DFT results

monoclinic CaYbHf2O6 (space group P21/m) by HSE06 hybrid DFT -> calculated E_g (direct) 2.27 eV
trigonal CsKRuO4 (space group P-3m1) by r2SCAN meta-GGA -> minimum optical phonon frequency at q = 0 -44 cm-1, maximum zone-center phonon frequency without the nonanalytic correction 868 cm-1
Y2Fe3NiGe2Si2 (space group C2) by r2SCAN meta-GGA -> formation enthalpy -0.57 eV/atom
BiI3 (space group Pnma) by r²SCAN+D4 -> ρ 5.81 g cm⁻³, energy relative to competing phases 89 meV per atom [measured: BiI3 (hexagonal, R-3): density = 5.8 g/cm³ (298 K)]
Nb3Se2I4 (space group Cc) by r²SCAN+rVV10 -> FM stabilisation energy against the most favourable competing order -7 meV per magnetic atom
MnO2 (space group Cmcm) by r²SCAN+U -> net magnetic moment μ 0.00 Bohr magnetons per atom
CsSnBr3 (space group P-1) by r²SCAN+rVV10 -> net magnetic moment μ 0.00 Bohr magnetons per atom
orthorhombic Ba2CdAlSi2 (space group Pmm2) by r2SCAN meta-GGA -> net magnetic moment μ 0.00 Bohr magnetons per atom
trigonal NdC4SeI (space group P-3m1) by r2SCAN meta-GGA -> ρ 4.20 g cm⁻³, energy relative to competing phases 16 meV per atom, density of states at the Fermi level 0.00 per eV per atom
NiPd2Au (space group P4/mmm) by r2SCAN meta-GGA -> max. atomic moment 1.02 Bohr magnetons, magnetization 0.00 T, magnitude of the spin polarization at the Fermi level 0.0 %, FM stabilisation energy against the most favourable competing order -14 meV per magnetic atom
tetragonal RuAl2 (space group I4/mmm) by r2SCAN meta-GGA -> net magnetic moment μ 0.00 Bohr magnetons per atom
Na2Mn(SO4)F2 (space group P-1) by r2SCAN meta-GGA -> calculated energy band gap 3.37 eV
hexagonal Sc3BeB4C (space group P-6) by r²SCAN+rVV10 -> volume 10.1 Å³/atom
tetragonal Ba2MgF6 (space group I4/mmm) by r2SCAN meta-GGA -> volume 14.8 Å³/atom
tetragonal Sc2FeSi2 (space group P4/mbm) by r2SCAN meta-GGA -> formation enthalpy -0.65 eV/atom
cubic RbCoCl3 (space group Pm-3m), transition: Néel by r²SCAN+U+rVV10 fit to orders -> Néel temperature in the mean-field approximation from a fit to the energies of magnetic configurations 302 K, θ_CW (fit to energies of magnetic configurations) -366 K, magnon band width W_mag (fit to spin configurations) 52 meV, spin-wave velocity v_sw from exchange constants fitted to different magnetic orders 22.4 km/s
monoclinic Li3RuO4 (space group P2/c) by r²SCAN+rVV10 -> volume 8.8 Å³/atom [measured: volume = 8.96 Å³/atom (293 K, diffraction)]
cubic BaSrAgSb (space group F-43m) by HSE06 hybrid DFT -> calculated energy band gap 0.38 eV
monoclinic Fe3Br5F2 (space group P2/m) by r²SCAN+U+rVV10 -> ρ 4.27 g cm⁻³, energy relative to competing phases 35 meV per atom
Heusler Ru2TaGa (space group Fm-3m) by r2SCAN meta-GGA -> Fermi-level density of states normalized to its average on the emptier side 0.060, average electronic DOS on the emptier side of E_F 0.24 per eV per atom
tetragonal Be3As2 (space group I-42d) by r²SCAN, harmonic -> min ω_opt(Γ) (r2SCAN, < 0 if imaginary) 102 cm-1, highest q = 0 phonon frequency from the analytic part of the r2SCAN dynamical matrix 600 cm-1, lowest r2SCAN vibrational frequency among modes that double the unit cell (negative for an imaginary mode) 70 cm-1, r2SCAN most negative phonon frequency (0 if no imaginary modes) 0 cm-1, maximum phonon energy ħω_max (r²SCAN) 604 cm-1, avg. phonon freq. (DFT, r2SCAN) 314 cm-1
orthorhombic K4WZnP4 (space group I222) by DFT (PBE) -> volume 28.5 Å³/atom
MgPdCd (space group P-3m1) by r2SCAN meta-GGA -> modulus of elasticity in shear 29 GPa, elastic modulus 80 GPa
orthorhombic CsTbCdTe3 (space group Cmcm) by DFT (PBE) -> volume 39.4 Å³/atom [measured: volume = 37.03 Å³/atom (293 K, diffraction)]
cubic Cs3Sb (space group Pm-3m) by r2SCAN meta-GGA -> net magnetic moment μ 0.00 Bohr magnetons per atom
monoclinic CaReN3 (space group C2/c) by r²SCAN, on the structure from r²SCAN, of the electrons alone, at long wavelengths -> n_r2SCAN 2.422, birefringence calculated with r²SCAN 0.455
rutile CoF2 by r²SCAN+U -> ρ 4.59 g cm⁻³, energy relative to competing phases -469 meV per atom [measured: density = 4.46 g/cm³ (298 K)]
Tl5Tm2Bi3Te10 (space group Cmcm) by r²SCAN+rVV10 -> bulk elastic modulus 35 GPa
orthorhombic V2As (space group Pmmn) by r2SCAN meta-GGA -> formation enthalpy -0.57 eV/atom
rhombohedral Li2Ni3F12 (space group R-3) by r2SCAN meta-GGA -> volume 9.9 Å³/atom
tetragonal Zr2Mn3Co3Ir2 (space group I-4) by r2SCAN meta-GGA -> volume 14.6 Å³/atom
triclinic Hg4O2BrF (space group P1) by r²SCAN+rVV10 -> ρ 8.63 g cm⁻³, energy relative to competing phases 56 meV per atom, energy of cohesion 2.02 eV/atom